Crystal, Space group, System, measured, Method, Remark, Result
NaGeTe2, P-1, -, -, r²SCAN+rVV10, -, modulus of rigidity 11 GPa; elastic modulus (E) 28 GPa
AgC3ON3, Pbca, -, -, r²SCAN, -, modulus of rigidity 6 GPa; elastic modulus (E) 15 GPa
CuSbS2, Pnma, -, "smallest direct gap = 1.6 eV (300 K, optical absorption), optical gap = 1.4 eV (taken as an indirect edge, at an unstated temperature, by diffuse reflectance, on a powder), density = 5.011 g/cm³ (chalcostibite, calculated from X-ray cell)", HSE06, -, calculated smallest direct gap 1.67 eV; calculated band gap including spin-orbit coupling 1.61 eV; crystal density 4.42 g/cm^3; ΔE vs. competing phases 26 meV per atom
Nb5Si3(2 1 3) surface, I4/mcm, -, -, PBEsol, -, surface energy γ 2.50 J m-2
CuAlTeS(0 1 1) surface, I2_12_12_1, -, -, r²SCAN+rVV10, -, surface energy γ 0.57 J m-2
Ba2MgCu2, R-3m, (0001) surface, -, r²SCAN, "on (0001), nearest to Ba", r2SCAN E_act for CO2_ads dissociation 0.81 eV; energy of the CO2 dissociation transition state with the r2SCAN functional -1.74 eV
Sr3LaMg8(PO4)8, P3, -, -, PBE0, -, volume per atom 13.9 Å³/atom
Bi6SbO12(0001) surface, R-3, -, -, r²SCAN, perhaps lowered by a distortion, surface energy γ 0.43 J m-2
Y3Cu4Si4, Immm, -, -, r²SCAN, -, v_F (rms) 5.72 10⁵ m/s; plasma energy along the a direction 3.89 eV; intraband plasma frequency for b-axis polarisation 2.92 eV; c-axis plasma frequency 2.43 eV
CdSiAsP, Cc, -, -, DD-r²SCANH with spin-orbit coupling, -, calculated energy gap 1.84 eV
LaPt4Zn6(11-22) surface, P-6m2, -, -, r²SCAN, -, WF 4.06 eV
Ti3SbH(1 0 0) surface, Pm-3m, -, -, PBEsol, -, surface energy γ 1.60 J m-2
Pd4Au3, Immm, N_i, -, r²SCAN, -, interstitial nitrogen binding energy -1.78 eV; lattice volume expansion due to a single nitrogen interstitial 11.5 Å3; N-induced change in net cell magnetic moment (one atom added) 0.00 μ_B
Pd48BP15, Cm, -, -, PBEsol, -, crystal density 10.24 g/cm^3; ΔE vs. competing phases -2 meV per atom; DOS at E_F 0.35 per eV per atom
CaMg2Ni9, R-3m, -, -, r²SCAN, -, enthalpy of formation -0.12 eV per atom
Zn4BeS5, I-4, -, -, HSE06, -, calculated smallest direct gap 3.80 eV; crystal density 3.83 g/cm^3; ΔE vs. competing phases 12 meV per atom
Sr8Al11NbO24Se2, P-4, -, -, r²SCAN, -, net spin moment 0.00 Bohr magnetons per atom
ThPdIn, P-62m, -, -, r²SCAN, -, crystal density 10.76 g/cm^3; ΔE vs. competing phases -53 meV per atom; cohesion energy 4.96 eV per atom; DOS at E_F 0.48 per eV per atom
DyNbO4, I4_1/a, -, "DyNbO4 (monoclinic fergusonite, C2/c): band gap = 4.93 eV (powder, UV-vis diffuse reflectance)", HSE06, 4f levels left out, calculated smallest direct gap 5.63 eV
Sc4SeS3, Cmmm, -, -, r²SCAN, -, enthalpy of formation -2.04 eV per atom
Mn2GaC MAX phase, P63/mmc, -, -, r²SCAN+rVV10, -, modulus of rigidity 101 GPa; elastic modulus (E) 254 GPa
In2SnTe, I-42d, -, -, PBEsol-1/2, -, PBEsol-1/2 lowest direct band gap minus fundamental band gap 0.00 eV
Ca2ScNbO6, P2_1/c, -, -, HSE06, -, calculated smallest direct gap 4.91 eV
Cd2SnGeP4(2 1 1) surface, I-4, -, -, r²SCAN, -, surface energy γ 0.75 J m-2